TmFe4Cu3O12 (Im-3): theory against experiment

Lattice constant a
- calculated, DFT (PBEsol): 7.078 Å
- experiment: 7.292 Å (100 K, diffraction)